Calculated properties

We ran DFT-r2SCAN on the calcium aluminum antimonide Ca5Al2Sb6 (Pbam, #55) and found that its shear modulus is 26 GPa and its Young's modulus is 65 GPa. When it is measured, the shear modulus is 24.8 GPa (polycrystal, 300 K, ultrasonic sound velocities). We ran r²SCAN+rVV10 on the magnesium beryllium selenide MgBeSe2 (I-42d, #122) and found that its shear modulus is 30 GPa and its Young's modulus is 77 GPa. We ran r²SCAN+rVV10 on Nb2H (C222) and found that its shear modulus is 39 GPa and its Young's modulus is 110 GPa. When the Nd-Dy compound Nd3Dy (P63/mmc, #194) is calculated with r²SCAN+rVV10, the shear modulus is 19 GPa and the Young's modulus is 49 GPa. When Ti5CN4 (R-3m, #166) is calculated with r²SCAN+rVV10, the shear modulus is 208 GPa and the Young's modulus is 506 GPa. In the lab, Ti5CN4 (alloy, Fm-3m) shows a Young's modulus of 451 GPa (298 K, sound velocity). When the Ti-Pd-In compound TiPd3In (C2/c, #15) is calculated with DFT-r2SCAN, the shear modulus is 49 GPa and the Young's modulus is 133 GPa. When wolframite-type ScTaO4 (P2/c) is calculated with r²SCAN+rVV10, the shear modulus is 80.1 GPa and the Young's modulus is 211 GPa. We ran DFT-r2SCAN on the Mn-Pd compound MnPd5 (P-62m, #189) and found that its shear modulus is 52 GPa and its Young's modulus is 140 GPa. When ordered In1.5Ga0.5O3 (R-3, #148) is calculated with DFT-r2SCAN, the shear modulus is 71 GPa and the Young's modulus is 189 GPa. When Zr27AsTe26 (P-6m2, #187) is calculated with DFT-r2SCAN, the shear modulus is 63 GPa and the Young's modulus is 156 GPa. When MgCdTe2 (Pmn21) is calculated with r²SCAN+rVV10, the shear modulus is 13 GPa and the Young's modulus is 36 GPa. When the palladium aluminum silicide Pd5Al2Si (Pbam, #55) is calculated with DFT (LDA), the shear modulus is 53 GPa and the Young's modulus is 145 GPa. When α-Cu2BaS2 is calculated with r²SCAN+rVV10, the shear modulus is 38 GPa and the Young's modulus is 98 GPa. When the barium vanadium nitride Ba2VN3 (Cmce, #64) is calculated with DFT-r2SCAN, the shear modulus is 34 GPa and the Young's modulus is 88 GPa. When the dysprosium platinum silicide DyPt3Si2 (Imma, #74) is calculated with DFT-r2SCAN, the shear modulus is 41 GPa and the Young's modulus is 114 GPa. When the strontium gadolinium copper oxide Sr2GdCu3O7 (Pmmm, #47) is calculated with r²SCAN+U, the shear modulus is 57 GPa and the Young's modulus is 150 GPa. When CaAg24Mg7F48 (P-1) is calculated with DFT-r2SCAN, the shear modulus is 17 GPa and the Young's modulus is 46 GPa. We ran DFT-r2SCAN on the terbium palladium germanide Tb2PdGe2 (C2/m, #12) and found that its shear modulus is 54 GPa and its Young's modulus is 138 GPa. We ran r²SCAN+rVV10 on 1T'-tantalum(IV) telluride and found that its shear modulus is 26 GPa and its Young's modulus is 65 GPa. When MgK2GeTe4 (I-42m, #121) is calculated with r²SCAN+rVV10, the shear modulus is 13 GPa and the Young's modulus is 33 GPa. When the Fe-Ni compound Fe2Ni3 (I4/mmm, #139) is calculated with DFT-r2SCAN, the shear modulus is 89 GPa and the Young's modulus is 232 GPa. When the calcium zirconium arsenide CaZrAs2 (R-3m, #166) is calculated with DFT-r2SCAN, the shear modulus is 52 GPa and the Young's modulus is 127 GPa. When AlCuTeSe (Cc, #9) is calculated with r²SCAN+rVV10, the shear modulus is 29 GPa and the Young's modulus is 76 GPa. We ran r²SCAN+rVV10 on CdInCrS4 (Imma) and found that its shear modulus is 29 GPa and its Young's modulus is 78 GPa.